Calculated properties

intermetallic La2IrAg [Fm-3m] by PBE => calculated density 9.53 g/cm³, signed distance to the hull of all other phases (positive above) 80 meV/atom, cohesion energy 5.03 eV/atom, density of states at the Fermi energy 0.81 per eV per atom
ReO(PO4) [P4/n], nonmagnetic calculation by r2SCAN => cell volume per atom 11.1 Å³ per atom
intermetallic Hf2MoPd [Fm-3m], (110)-oriented surface by r2SCAN+rVV10 => E_surf 2.50 J m-2
intermetallic ThPt3Hg [I4/mmm], (001)-oriented surface, different surface termination by r2SCAN+rVV10 => E_surf 1.37 J m-2
KLuCdTe3 [Cmcm] by r2SCAN+rVV10 => E_f -1.19 eV/atom
terbium nickel germanide (TbNiGe3) [Cmmm] by r2SCAN (remark: 4f levels left out) => calculated band gap Eg 0.00 eV
KAlF4 [P4/mbm] by r2SCAN => calculated smallest direct band-gap energy Eg,dir 8.21 eV
scandium palladium oxide (Sc3PdO) [Pm-3m], (110)-oriented surface by r2SCAN => WF 2.90 eV
defective WSe2 monolayer with 1 extra Au, 1 extra F, 2 extra W and 3 missing Se (model 649274) by our DFT code (PBEsol) => net change in energy since the start 0.39 eV
sodium hexachloroplumbate(IV) [R-3] by r2SCAN+rVV10 => cell volume per atom 26.0 Å³ per atom
lanthanum scandium indium oxide (La2ScInO6) [R3] by r2SCAN => calculated band gap Eg 4.84 eV
hafnium phosphide (Hf3P2) [Pnma], (301)-oriented surface by r2SCAN => E_surf 1.90 J m-2
LiPtAl2 [Fm-3m] by PBE => cell volume per atom 14.1 Å³ per atom; vs measured: volume = 13.44 Å³/atom (diffraction)
intermetallic Tb2ThNi2 [C2/m] by r2SCAN => cell volume per atom 22.7 Å³ per atom
lead hafnium oxide (PbHfO4) [Cmmm] by r2SCAN+rVV10 => net magnetic moment μ 0.00 Bohr magnetons per atom
intermetallic MgCuAu4Zn4 [R-3m] by r2SCAN => E_f -0.27 eV/atom
intermetallic Ni2RhCu3Be4 [P4/mmm] by r2SCAN => cell volume per atom 9.8 Å³ per atom
aluminum rhodium fluoride (AlRhF6) [R-3] by r2SCAN => calculated band gap Eg 2.48 eV
6H-Ba3SrTa2O9 by r2SCAN => E_f -3.27 eV/atom
magnesium-doped GaSb containing 40 mol% AlSb, with a dopant concentration of 10^19.3 cm⁻³, after growth in 10^−3 bar of hydrogen at 400 °C and anion share 0.45 followed by annealing at 350 °C by VASP (PBEsol) => log₁₀ of the hole density in cm⁻³ 19.30, acceptor level EA 0.0175 eV, log10 of the compensating charge concentration in cm⁻³ 14.23, dopant supersaturation 0.0596 eV
sodium thorium telluride (Na2ThTe3) [C2/c] by r2SCAN+rVV10 => calculated density 5.62 g/cm³, signed distance to the hull of all other phases (positive above) 12 meV/atom, cohesion energy 4.03 eV/atom
scandium gallium oxide (Sc3GaO6) [R-3] by PBE0 => calculated band gap Eg 7.03 eV
lanthanum osmium chloride (La2Os2Cl) [P-6m2], (0001)-oriented surface, different surface termination by r2SCAN => E_surf 0.37 J m-2
CH3|Si2|Cl at +1.5% strain with 15×10¹² electrons per cm² by VASP (PBE, rigid bands) => voltage on the gate 2.98 V, capacitance-equivalent oxide thickness 1.65 nm
intermetallic Lu3Y2Pt2In [I-42m] by r2SCAN => net magnetic moment μ 0.07 Bohr magnetons per atom
hafnium copper tin antimonide (Hf3Cu3Sn3Sb) [R3c], (10-10)-oriented surface by r2SCAN => E_surf 1.24 J m-2
KSiHS [P21/m] by r2SCAN+rVV10 => effective electron mass mn* in the direction of lowest mass 0.14 m_0, maximum directional electron effective mass 24.69 m_0, m*_DOS,e 1.51 m_0, energy separation to the next conduction band at the CBM 0.72 eV, smallest vertical gap to the next band up among states near the conduction band edge 0.66 eV, effective hole mass mh* along the direction of smallest mass 0.28 m_0
Si(001) surface with an additional 1 Cl, 3 Ge and 2 Si atoms (configuration 655261) by r2SCAN => net change in energy since the start -2.35 eV
cerium hafnium nitride (CeHfN2) [R-3m] by HSE06 => maximum on-site magnetic moment 0.90 μB, net magnetization 0.00 T
Si in Ge(001) under +1.5% strain exposed to Sb at Δμ_Sb = −0.04 eV by VASP (PBE) => specific surface energy 0.253 J m-2, surface-clearing potential -0.641 eV, mean surface stress ⟨f⟩ 0.376 N/m, distance in Δμ to the closest phase boundary 0.60 eV, segregation energy E_seg 0.0579 eV
intermetallic La7Ni9 [Pm-3m], (110)-oriented surface, alternative termination, non-spin-polarized by r2SCAN (remark: perhaps lowered by a distortion) => E_surf 0.81 J m-2
BaSrAuGa [F-43m] by r2SCAN+rVV10 => cell volume per atom 30.0 Å³ per atom